Computed values

Task: estimate the LDA (VWN) result for the U-Pt-In compound UPt$_{2}$In in I4/mmm (+1% biaxial strain in the (001) plane).
Answer: density of states within about 0.4 eV of the Fermi level 1.794 states/eV per atom and largest spin moment on one atom 1.333 μB

Task: estimate the DFT-LDA result for zirconium titanium tin silicide (Zr$_{3}$Ti$_{3}$Sn$_{2}$Si) in P$\bar{6}$2m.
Answer: density of states within about 0.2 eV of the Fermi level 0.566 states/eV per atom

Q: What does DFT (PBEsol) give for the Fe-Pt-Pd-Ni compound Fe$_{6}$PtPdNi$_{2}$ in P4mm (-4.5% biaxial strain in the (001) plane)?
A: The net moment is 1.75 μB per atom.

Q: What does r2SCAN meta-GGA give for zirconium cobalt silicide (ZrCoSi) in Pnma (-1.2% biaxial strain in the (010) plane)?
A: The lattice constant a is 6.377 Å, the lattice constant b is 3.881 Å, the lattice constant c is 6.991 Å, the density is 6.843 g/cm³, the mean distance to the nearest neighbour is 2.444 Å and the shortest distance from Si to its first shell of neighbours is 2.309 Å.

Task: estimate the PBEsol+DMFT result for barium strontium copper oxide (BaSrCu$_{3}$O$_{5}$) in Pm.
Answer: largest lasting moment of a d shell in the paramagnet 0.384 μB, largest instantaneous moment of a d shell 0.913 μB and mass enhancement of the quasiparticles 3.154

Q: What does vdW-DF-cx give for FeI3 in R-3?
A: The largest spin moment on one atom is 3.449 μB.

Q: What does rMS-RPBEl give for Ni$_{6}$Ge$_{2}$Si in P$\bar{6}$2m?
A: The density of states within about 0.2 eV of the Fermi level is 0.342 states/eV per atom.

Q: What does HSE06 hybrid DFT give for NaSbSe$_{2}$ in C2/c?
A: The calculated smallest direct gap is 1.282 eV.
Measurements on NaSbSe2 (Fm-3m) find a band gap of 1.3 eV (298 K, approximate).

Task: estimate the MACE-MPA-0 (machine-learned potential) result for NiSiP$_{2}$ in P$\bar{4}$m2 (-0.5% biaxial strain in the (001) plane).
Answer: volume 16.8 Å³ per atom

Task: estimate the r2SCAN+rVV10 result for Pb$_{4}$ZnSe$_{3}$Te$_{2}$ in R$\bar{3}$m.
Answer: volume 28.6 Å³ per atom

Task: estimate the r2SCAN meta-GGA result for silver copper sulfide (AgCuS) in Cmcm (-2% biaxial strain in the (001) plane).
Answer: volume 17.9 Å³ per atom
Experiment gives unstrained AgCuS (Cmcm) a volume of 18.00 Å³/atom (diffraction).

Task: estimate the DFT (PBEsol) result for the Ag-Co-Al compound AgCo$_{3}$Al$_{4}$ in P4/mmm.
Answer: density of states within about 0.2 eV of the Fermi level 0.500 states/eV per atom

Q: What does r2SCAN+SOC give for the Ir-In compound IrIn$_{2}$ in Fddd (+3% biaxial strain in the (001) plane)?
A: The density of states within about 0.4 eV of the Fermi level is 0.555 states/eV per atom.

Q: What does DFT (PBEsol) give for the Fe-Ni compound Fe$_{3}$Ni in P6$_{3}$/mmc (at 8 GPa) (remark: doubtful)?
A: The density of states within about 0.2 eV of the Fermi level is 1.715 states/eV per atom.

Task: estimate the HSE06+D3(BJ) result for C$_{42}$H$_{24}$N$_{16}$Te$_{2}$ in P$\bar{1}$ (remark: doubtful: the cell isn't fully relaxed).
Answer: volume 12.0 Å³ per atom

Task: estimate the PET-OMat-S (machine-learned potential) result for the Mn-Fe-Ga compound MnFe$_{3}$Ga$_{4}$ in P4/mmm.
Answer: bulk modulus 142 GPa

Task: estimate the AM05 result for BAl$_{6}$P$_{6}$Sb in R3m (remark: doubtful: it includes the strain energy of another functional's geometry).
Answer: energy of formation -0.28 eV per atom

Task: estimate the DFT (PBEsol) result for calcium nickel silicide (CaNiSi$_{2}$) in P6$_{3}$/mmc.
Answer: volume 16.8 Å³ per atom

Task: estimate the HSE06 hybrid DFT result for the Sc-Ni-Au-Ga compound Sc$_{4}$NiAu$_{2}$Ga in R$\bar{3}$m.
Answer: bulk modulus 105 GPa

Q: What does HSE06+D3(BJ) give for C22H32Te4 in P-1 (remark: doubtful: it includes the strain energy of another functional's geometry)?
A: The energy of formation is -0.02 eV per atom.

Task: estimate the DFT (PBEsol) result for orthorhombic Au2ZnGeS4 in Pmn21, No. 31 (remark: doubtful).
Answer: hole mass (harmonic mean over directions) 0.724 m_e

Task: estimate the OFR2 result for vanadium germanide (VGe$_{2}$) in I4/mmm.
Answer: energy of formation -0.10 eV per atom

Task: estimate the DFT (PBEsol) result for Hf3ZrO8 in R-3m (at 5 GPa).
Answer: mean electron mass 0.97 electron masses

Q: What does BEEF-vdW give for the Au-Cu-In compound AuCuIn$_{2}$ in P$\bar{6}$m2?
A: The density of states within about 0.2 eV of the Fermi level is 0.406 states/eV per atom.